Within rVV10, As2 S6 Ti1 in R3, No. 146 (biaxially strained by +1.5% in the (0001) plane) is found to have a computed lowest direct band-gap energy E_dir of 1.354 eV.

Within CAM-B3LYP, β-bismuth tetratitanate is found to have a computed lowest direct band-gap energy E_dir of 7.056 eV.

Within SOGGA11-X, Al5 As4 In1 P2 in P3m1, No. 156 is found to have a computed lowest direct band-gap energy E_dir of 4.171 eV.

Within vdW-DF3-opt1, Al1 Re1 Sn1 in P4/nmm, No. 129 (remark: doubtful: the gap is so narrow that the bands may be crossed or inverted) is found to have a computed lowest direct band-gap energy E_dir of 0.603 eV.

InAlB2P4 in Pmm2 (at 10 GPa) was studied in hybrid DFT (HSE06), where its computed lowest direct band-gap energy E_dir equals 0.908 eV.

Experiment gives Ga2Te5 (I4/m) a smallest direct gap of 1.36 eV (film, optical absorption corrected for scattering). Ga2Te5 (digallium pentatelluride) in I4/m, No. 87 (biaxially strained by +2.4% in the (001) plane) was studied in hybrid DFT (HSE06), where its computed lowest direct band-gap energy E_dir equals 1.846 eV.

Ag1 Cu1 Ge1 S2 Te1 in Cm, No. 8 (biaxially strained by -1.5% in the (010) plane) was studied in r2SCANh, where its computed lowest direct band-gap energy E_dir equals 1.134 eV, its ΔE vs. the undeformed cell equals 3.542 meV atom⁻¹ and its ⟨σ∥⟩ (tension positive) equals -1.698 GPa.

Within LDA (VWN), Ca3In2O6 in I4/mmm (at 6 GPa) is found to have a computed lowest direct band-gap energy E_dir of 1.997 eV.